compound; space group; system; theory; remark; result; measured
3R-MoS2; R3m; -; r2SCAN+D3(BJ)-ATM; -; directionally averaged hole effective mass (harmonic mean) 0.748 m0; MoS2 (2H, P63/mmc): hole mass 0.8 m_e (in the basal plane, 20 K, ARPES)
orthorhombic SnMgO2; No. 39; two-dimensional structure, 1 layer thick; rev-vdW-DF2; -; directionally averaged hole effective mass (harmonic mean) 1.613 m0; -
monoclinic Ca4CTeI2; No. 12; -; DFT-PBEsol; -; directionally averaged hole effective mass (harmonic mean) 1.898 m0; -
orthorhombic WMoO6; No. 26; -; rev-vdW-DF2; -; directionally averaged hole effective mass (harmonic mean) 1.745 m0; -
rucklidgeite (PbBi2Te4); -; -; rVV10; -; directionally averaged hole effective mass (harmonic mean) 0.112 m0; -
monoclinic SnSiO4; No. 4; -; DFT-PBE; doubtful; directionally averaged hole effective mass (harmonic mean) 5.601 m0; -
Ti2GeO6; C2; -; PBE+U; doubtful; directionally averaged hole effective mass (harmonic mean) 2.825 m0; -
LiBiCl4; C2/m; -; RPBE+D3; doubtful; directionally averaged hole effective mass (harmonic mean) 1.855 m0; -
monoclinic Sc2AlInO6; No. 8; -; DFT-PBE; -; directionally averaged hole effective mass (harmonic mean) 2.463 m0; -
monoclinic AlCl3; No. 12; -; PBE+D3(BJ); -; directionally averaged hole effective mass (harmonic mean) 1.599 m0; -
rhombohedral Lu3GaO6; No. 148; -; DFT-PBE; -; directionally averaged hole effective mass (harmonic mean) 1.973 m0; -
monoclinic Ga4Te3S; No. 8; -; rVV10; -; "directionally averaged hole effective mass (harmonic mean) 0.331 m0; Hill shear modulus 15.82 GPa; Young's modulus (Voigt–Reuss–Hill average) 39.68 GPa; highest Γ-point phonon frequency of the simulation cell 280.3 cm-1; ν_VRH 0.255"; -